Simulation summary

[MACE-MPA-0 (machine-learned potential)] Co3Bi2S2 [C2/m]: atomic volume = 18.1 Å³/atom
[DFT (PBEsol)] ScAlO3 (scandium orthoaluminate) [R-3], ordered R3 structure with 36% unlike-atom pairs (remark: doubtful): harmonic mean of the directional hole effective masses = 1.450 m0
[DFT (PBE)] ZrSi3O8 [P3], fixed TiSi3O8 cell: mean nearest-neighbor separation = 1.643 Å, mean Zr-site bond distance (CN = 4) = 1.950 Å
[TPSS] CaLaAuSi3 [Amm2], -2.25% biaxial strain in the (001) plane: near-Fermi-level density of states (DOS, window half-width ≈ 0.4 eV) = 0.414 states/eV per atom
[DFT (r2SCAN)] SrAlP [P4/nmm]: atomic volume = 27.2 Å³/atom
[PET-OMat-S (machine-learned potential)] ScAlBN3 [P-3m1]: lowest Γ-point phonon frequency excluding acoustic modes (imaginary reported as negative) = -391.9 cm^-1
[DFT (PBE)] InGaAl2N4 [P-42m]: calculated minimum direct band gap = 1.771 eV
[optB88-vdW] V3NbC4 [Cmmm] (remark: doubtful: it includes the strain energy of another functional's geometry): heat of formation = -0.53 eV per atom
[DFT (PBE)] iron triantimonide skutterudite, uniaxial [111] strain of -1.6%: atomic volume = 24.1 Å³/atom
[MEAM (force field)] Co7Cu [C2/m]: G_Hill = 80.50 GPa, Young's modulus (Voigt–Reuss–Hill average) = 210.8 GPa, Voigt-Reuss-Hill Poisson ratio ν_VRH = 0.309, polycrystalline P-wave velocity = 5.756 km s⁻¹, polycrystalline shear wave velocity = 3.024 km s⁻¹, Debye characteristic temperature from elastic data = 449.7 K
[DFT (PBE)] VO2 (vanadium(IV) oxide) [Pnma]: heat of formation = -2.49 eV per atom; vs expt.: VO2 (monoclinic, P21/c): formation enthalpy -718 kJ/mol, or -2.48 eV/atom (298 K)
[DFT (PBE)] In2GaAlSe6 [Cm]: heat of formation = -0.55 eV per atom
[MACE-MPA-0 (machine-learned potential)] LaScO3 (lanthanum scandium oxide) [C2/m]: heat of formation = -3.53 eV per atom
[DFT-LDA] Mo3SSe3Te2, two-dimensional crystal, ε_biax = +1% in plane (remark: doubtful): E_vac − E_VBM = 5.41 eV
[GW (G0W0@PBE)] Al2AsSb [P3m1], uniaxial [0001] strain of +2%: calculated band gap = 0.68 eV
[LAK] GaAl7P8 [Pm]: harmonic mean of the directional hole effective masses = 0.464 m0
[DFT (PBEsol)] In6P5Sb [Cm], uniaxial [100] strain of +1%: maximum distance from P to its first-shell neighbors = 2.598 Å, avg. transverse strain εT = -0.342 %
[PW91] α-aluminum trihydride, at 4.5 GPa: calculated band gap = 2.84 eV; vs expt.: AlH3 (R-3c) at ambient pressure: optical gap 3.72 eV (powder, UV-vis diffuse reflectance absorption edge)
[DFT (PBEsol)] Na2HgGeO4 [Pmm2], at 3 GPa: atomic volume = 11.6 Å³/atom
[rVV10] B1 indium mononitride: bulk modulus B0 = 151 GPa; vs expt.: bulk modulus 170 GPa
[MS2] ZrSnSe4, sheet, +2% biaxial strain in its plane: work function Φ = 6.08 eV
[DFT (PBE)] WZ gallium monoarsenide, biaxial ε∥ = -1%, (10-10) plane: atomic volume = 23.6 Å³/atom; vs expt.: unstrained GaAs (F-43m): volume 22.59 Å³/atom (diffraction)
[PBE+U] Ni2AlO4 [Fd-3m]: atomic volume = 9.9 Å³/atom
[hybrid DFT (HSE06)] defect chalcopyrite cadmium selenogallate: calculated minimum direct band gap = 2.416 eV; vs expt.: smallest direct gap 2.32 eV (thiogallate, 300 K, allowed transition, optical)